Calculated properties

r²SCAN run on natrite (soda ash), -1.5% equibiaxial strain in (001) finished: energy relative to the unstrained cell = 2.072 meV/atom, mean in-plane stress, positive in tension = -2.000 GPa
LDA run on hydrogen chloride (space group #107), at 4 gigapascals finished: volume = 13.3 Å³/atom; vs measured: HCl (Cmc21) at ambient pressure: volume = 19.77 Å³/atom (diffraction)
PW91 run on PbBi2Se4, nanosheet, +3% in-plane uniaxial strain perpendicular to the shortest lattice vector finished: mean electron mass = 0.11 m_e
PET-OMat-S (machine-learned potential) run on TaNbRu2 (space group #123), -2.4% equibiaxial strain in (001) finished: energy relative to the unstrained cell = 18.15 meV/atom, mean in-plane stress, positive in tension = -7.623 GPa
r²SCAN run on InSe, sheet, +3% biaxial strain in its plane finished: ionization energy = 5.68 eV
PET-OMAD-S+D3(BJ) (machine-learned potential) run on WMoSe4 (space group #59) finished: volume = 18.8 Å³/atom
SevenNet-l3i5 (machine-learned potential) run on LiBiCr4O8 (space group #119) (remark: doubtful) finished: lowest optical phonon at the zone centre (negative if imaginary) = 115.1 cm⁻¹
PBE+D3(BJ) run on ZrMoS4 (space group #187), +1.5% [11-20] uniaxial strain, lateral dimensions fixed (remark: doubtful) finished: density of states within about 0.2 eV of the Fermi level = 0.173 states/eV per atom
GGA-PBE run on quartz-type germania finished: energy of formation = -1.61 eV/atom; vs measured: formation enthalpy = -132.58 kcal/mol, or -1.9164 eV/atom (hexagonal, 298 K, fluorine bomb calorimetry)
vdW-DF-C09 run on ZrSi5N8 (space group #6) finished: calculated band gap = 2.56 eV
revPBE run on Co3PtSiGe (space group Pm), on the lattice of Co3NiSiGe finished: density of states within about 0.4 eV of the Fermi level = 0.752 states/eV per atom, spin polarisation near the Fermi level = -24.78 %, largest spin moment on one atom = 0.714 μB
MACE-MPA-0 (machine-learned potential) run on InGaNAs (space group P3m1) finished: lowest optical phonon at the zone centre (negative if imaginary) = 44.98 cm⁻¹
LDA run on hafnium diselenide, nanosheet finished: calculated smallest direct gap = 1.304 eV
GGA-PBEsol run on MnFePtPd (space group #65), lattice fixed to that of MnFePtNi finished: mean distance to the nearest neighbour = 2.525 Å, mean distance from the Pd site to its 12 nearest neighbours = 2.630 Å
AM05 run on AgNa3O2 (space group #166) (remark: without LO-TO splitting) finished: top optical phonon = 496 cm-1
GFN1-xTB (tight binding) run on In2PAs (space group P-4m2), at 1 GPa finished: lowest optical phonon at the zone centre (negative if imaginary) = 25.49 cm⁻¹
PBE+D3 run on BeCd2ZnSe4 (space group #6), +1.5% (100) biaxial strain, out-of-plane dimension fixed finished: calculated smallest direct gap = 0.911 eV
r2SCAN+D3(BJ) run on Ga2Al2PAs3 (space group Cm) (remark: doubtful: it includes the strain energy of another functional's geometry) finished: energy of formation = -0.54 eV/atom
PET-MAD-S 1.6 (machine-learned potential) run on Nb2CS (space group #26), at 4.5 gigapascals finished: volume = 14.8 Å³/atom
PBE+U run on Co3TeF12 (space group #139) finished: largest spin moment on one atom = 3.250 μB
GGA-PBE run on indium(III) antimonide (space group #194) finished: volume = 29.4 Å³/atom; vs measured: InSb (F-43m): volume = 33.85 Å³/atom (diffraction)
GGA-PBEsol run on Mn2Co4GaSn (space group #166) finished: density of states within about 0.2 eV of the Fermi level = 0.445 states/eV per atom, spin polarisation near the Fermi level = 76.02 %, largest spin moment on one atom = 2.783 μB
r2SCAN+D4 run on MgHgS2 (space group P-4m2) finished: mean electron mass = 0.18 m_e
GFN1-xTB (tight binding) run on wurtzite SiGe finished: volume = 23.2 Å³/atom
r²SCAN run on AuSbTeSe (space group #160) finished: volume = 25.2 Å³/atom
PBEsol+D3(BJ) run on Ga2TeSe (space group #164), +2.4% equibiaxial strain in (0001) finished: energy relative to the unstrained cell = 8.779 meV/atom, mean in-plane stress, positive in tension = 2.011 GPa
GGA-PBEsol run on Pd2Au2In3Sn (space group #38), uniaxial strain ε = +2.4% along [001] (remark: doubtful) finished: energy relative to the unstrained cell = 2.758 meV/atom
GGA-PBE run on Cs4ClBr3 (space group #65), -1.5% (001) biaxial strain, out-of-plane dimension fixed finished: mean electron mass = 0.33 m_e
GGA-PBE run on tungsten disulphide, nanosheet, +0.5% uniaxial strain along the shortest lattice vector finished: ionization energy = 5.69 eV
PET-OMat-S (machine-learned potential) run on WCrAl8 (space group #12) (remark: without LO-TO splitting) finished: top optical phonon = 372 cm-1
PET-OMat-S (machine-learned potential) run on Ti2CN (space group #123), +0.5% equibiaxial strain in (100) finished: volume = 10.0 Å³/atom
GGA-PBEsol run on ThOs2 (space group Fd-3m) finished: Poisson's ratio (Hill average) = 0.432, longitudinal speed of sound in a polycrystal = 3.874 km/s, transverse speed of sound in a polycrystal = 1.337 km/s, elastic Debye temperature = 170.9 K